Calculated properties

1. ClCsO4 (space group P21/m): r2SCAN+rVV10 atomic volume 18.4 Å³/atom; vs lab value: ClCsO4 (F-43m): volume = 21.01 Å³/atom (diffraction)
2. Al2Cu9Li5Si4 (space group P3m1): DFT (r2SCAN) atomic volume 12.7 Å³/atom
3. FeO4P (space group Cc): r2SCAN+U atomic volume 16.8 Å³/atom; vs lab value: FeO4P (P3121): volume = 13.73 Å³/atom (diffraction)
4. CuSbTi (space group Cmcm): DFT (r2SCAN) atomic volume 16.9 Å³/atom
5. ILa3Mn2 (space group P-62m): DFT-PBE atomic volume 31.5 Å³/atom
6. NaMnCrO4 (space group Imma): r2SCAN+U atomic volume 10.9 Å³/atom
7. Ba2N4SnTi (space group P4/nmm): DFT (r2SCAN) atomic volume 16.9 Å³/atom
8. K2S2 (space group P-62m): HSEsol atomic volume 29.6 Å³/atom